Simulation summary

Within MS-PBEl, LiNbO3-type zinc metagermanate is found to have a mean atomic volume of 9.8 A^3/atom. tetragonal AuRh<sub>3</sub>Zn<sub>2</sub> [#123] was studied in SOGGA, where its mean atomic volume equals 13.7 A^3/atom. monoclinic K<sub>3</sub>Sc<sub>3</sub>SeTe<sub>5</sub> [#8] was studied in r2SCAN meta-GGA, where its mean atomic volume equals 31.5 A^3/atom. orthorhombic iodine chloride [#63] was studied in PET-OMat-S+D3(BJ) (machine-learned potential) (remark: doubtful: it relaxed to a cell whose proportions differ from the given one's by over 8%), where its mean atomic volume equals 33.9 A^3/atom. Measurements on ICl (P21/c) find a volume of 35.72 Å³/atom (diffraction). triclinic AlAsIn<sub>3</sub>N<sub>2</sub>P [#1] (uniaxial strain ∥ [001]: -3%) was studied in HSE06 hybrid DFT, where its mean atomic volume equals 18.6 A^3/atom. beta-sodium azide was studied in SCAN+rVV10, where its mean atomic volume equals 13.7 A^3/atom. trigonal ordered Mg<sub>0.5</sub>Zn<sub>0.5</sub>O [#156] (ε<sub>biax</sub> = -1% in the (0001) plane) was studied in DFT (PBEsol), where its mean atomic volume equals 11.7 A^3/atom. Within optPBE-vdW, hexagonal hafnium monosulfide [#194] is found to have a mean atomic volume of 17.3 A^3/atom. Within HSE06 hybrid DFT, orthorhombic AgBaGe<sub>3</sub> [#42] is found to have a mean atomic volume of 23.0 A^3/atom. cubic AlAuZr [#216] (ε<sub>biax</sub> = -1% in the (001) plane) was studied in r2SCAN meta-GGA, where its mean atomic volume equals 20.5 A^3/atom. orthorhombic CN<sub>4</sub>Si<sub>2</sub> [#41] (uniaxial strain ∥ [100]: -2.4%) was studied in r2SCAN+rVV10, where its mean atomic volume equals 12.8 A^3/atom. tetragonal bismuth copper oxysulfide [#129] was studied in MACE-MPA-0 (machine-learned potential), where its mean atomic volume equals 16.5 A^3/atom. Within EAM (force field), Ta3W2Mo [P4/mmm] is found to have a mean atomic volume of 16.8 A^3/atom. monoclinic CSi<sub>4</sub> [#12] was studied in PET-OMat-S (machine-learned potential), where its mean atomic volume equals 15.8 A^3/atom. Within DFT (PBEsol), monoclinic ordered ScAl<sub>0.25</sub>Ga<sub>0.75</sub> [#8] (at a pressure of 10 GPa) is found to have a mean atomic volume of 17.3 A^3/atom. Within rev-vdW-DF2, trigonal AlAsSeSi [#156] is found to have a mean atomic volume of 24.2 A^3/atom. orthorhombic BrFOPb<sub>2</sub> [#67] was studied in MS1, where its mean atomic volume equals 22.5 A^3/atom. Within r2SCAN meta-GGA, Ag2ZnGeS3Te [Cm] is found to have a mean atomic volume of 23.4 A^3/atom. monoclinic InS<sub>3</sub>Si [#12] was studied in HSE06+D3(BJ), where its mean atomic volume equals 21.0 A^3/atom. tetragonal ordered K<sub>2</sub>S<sub>0.5</sub>Se<sub>0.5</sub> [#123] was studied in r2SCAN meta-GGA, where its mean atomic volume equals 35.8 A^3/atom. gupeiite (triiron silicide) was studied in DFT (PBEsol), where its mean atomic volume equals 10.6 A^3/atom. As measured, Fe3Si (Fm-3m) has a volume of 11.24 Å³/atom (diffraction). orthorhombic ordered LuZnAl<sub>2</sub>Si<sub>0.5</sub>Ge<sub>0.5</sub> [#38] was studied in rev-vdW-DF2 (remark: doubtful: the cell isn't fully relaxed), where its mean atomic volume equals 18.0 A^3/atom. rhombohedral CsI<sub>6</sub>In<sub>2</sub>La [#146] was studied in r2SCAN meta-GGA, where its mean atomic volume equals 51.6 A^3/atom. NbWRu6Si4 [I4/mmm] (+0.5% uniaxial strain along [001]) was studied in DFT (PBEsol), where its mean atomic volume equals 13.2 A^3/atom.